Compound	Symmetry	System	experiment	Method	Bulk modulus B [GPa]
YB4	P4/mbm, no. 127	non-spin-polarized	YB4 (P4/mbm): bulk modulus 185 GPa (powder, high-pressure X-ray diffraction)	DFT-r2SCAN	183
EuCo2As2	I4/mmm, no. 139	-	bulk modulus 48 GPa (powder, synchrotron XRD in a diamond anvil cell)	DFT-r2SCAN	86
Cu2NiMnO4	P2/m, no. 10	-	-	r²SCAN+U	158
VMnB8	P2/m, no. 10	-	-	DFT-r2SCAN	257
CsNO3	Pmmn, no. 59	-	CsNO3 (P31): bulk modulus 19.2 GPa	DFT-r2SCAN	20
Be2As2O7	Pm, no. 6	-	-	r²SCAN+rVV10	133
K2SiO3	Cmcm	-	-	r²SCAN+rVV10	55
Li2Ni3CuGe2	P-4m2, no. 115	-	-	DFT-r2SCAN	135
NiCuZn3Sb3	P3m1	-	-	DFT-r2SCAN	82
TaSn2	Fddd, no. 70	-	-	DFT-PBE	103
CoNi3Ge3Sb	Pm	no spin	-	DFT-r2SCAN	138
LuB3O6	P21, no. 4	-	-	DFT-r2SCAN	155
full-Heusler Fe2TaAl	Fm-3m	-	-	DFT-PBE	221
SrZnAsF	P4/nmm, no. 129	-	-	DFT-r2SCAN	60
RbEuNb2O6	Fm-3m	-	-	DFT-r2SCAN	195
GdPtAl2	Cmcm	-	-	DFT-r2SCAN	98
Ti4MoBeTe2	I4/mcm	-	-	DFT-r2SCAN	139
CuTaS2	R3m, no. 160	-	-	DFT-r2SCAN	129
Y5Ni4	Immm, no. 71	-	-	DFT-r2SCAN	69
ScCu2Si2	I4/mmm, no. 139	-	-	DFT-r2SCAN	131
FeBe2	Fd-3m, no. 227	-	-	DFT-r2SCAN	153
W2NiIr4Ga	I4/mmm, no. 139	-	-	DFT-r2SCAN	294
alpha-ReO2	-	-	-	DFT-PBE	281
orthorhombic NaTaO3	Pnma, no. 62	-	-	DFT-r2SCAN	134
LuOBr	R-3m, no. 166	-	-	r²SCAN+rVV10	45
ReRu4B5	Amm2, no. 38	-	-	DFT-r2SCAN	331
Gd3Au4Ge4	Immm	-	-	DFT-r2SCAN	104
Hf2CrRe3	P63/mmc, no. 194	-	-	DFT-PBE	244
ordered IrGe0.25Si0.75	Pm, no. 6	-	-	DFT-r2SCAN	201
RbAuBr3	C2/m	-	-	DFT-r2SCAN	13
Rb2In3Sb3Te	Cm, no. 8	-	-	r²SCAN+rVV10	19
Cs2CdGeTe4	I-42m, no. 121	-	-	DFT-r2SCAN	17